First-principles data

[HISS] As1 Br3 Sr3 (Pm-3m), in the Sr3SbBr3 lattice: computed smallest direct gap = 2.591 eV
[GW (G0W0 from r2SCAN)] tetragonal GeO2: computed smallest direct gap = 4.303 eV; vs lab value: band gap = 4.68 eV (rutile, 10 K, optical absorption)
[HISS+SOC] CaScCuTe3 (calcium scandium copper telluride) (P21/m): computed smallest direct gap = 1.065 eV
[hybrid DFT (HSE06)] ZnSe (zinc selenide) (P42/mnm): computed smallest direct gap = 2.558 eV; vs lab value: ZnSe (F-43m): band gap = 2.7 eV (p-type)
[hybrid DFT (HSE06)] BaCu2GeS3Se (P1), +1% biaxial strain in the (100) plane: computed smallest direct gap = 1.964 eV
[DD-RSH-CAM] Rb2S (rubidium sulfide) (Fm-3m), in the K2S lattice: computed smallest direct gap = 5.090 eV
[hybrid DFT (HSE06)] ordered Al0.75In0.25P0.25As0.25Sb0.5 (Amm2), in the Al3GaPAsSb2 lattice: computed smallest direct gap = 1.206 eV
[WC] SrHfO3 (strontium hafnium oxide) (C2/m): computed smallest direct gap = 3.682 eV; vs lab value: SrHfO3 (Pnma): band gap = 6.1 eV (film, spectroscopic ellipsometry)